Calculated properties

When Mg14Ge5O24 (Pbam) is calculated with DFT-HSE06, the calculated largest energy gap near the Fermi level is 5.534 eV and the calculated ε(lowest unoccupied) − ε(highest occupied) is 5.534 eV. We ran DFT-PBEsol on yttrium thallium gallium iodide (YTl₂GaI₆) (R3) and found that its calculated largest energy gap near the Fermi level is 2.265 eV and its calculated ε(lowest unoccupied) − ε(highest occupied) is 2.265 eV. We ran DFT-HSE06 on a Sn dopant on a Cu site in chalcopyrite CuBS₂ (sublattice concentration 1/8) and found that its calculated largest energy gap near the Fermi level is 0.791 eV and its calculated ε(lowest unoccupied) − ε(highest occupied) is 0.000 eV. As measured, undoped CuBS2 (I-42d) has a band gap of 3.61 eV (powder, UV-Vis diffuse reflectance). When hafnium titanium tin sulfide (HfTi₂SnS₈) (P3m1) is calculated with rVV10, the calculated largest energy gap near the Fermi level is 0.362 eV and the calculated ε(lowest unoccupied) − ε(highest occupied) is 0.362 eV.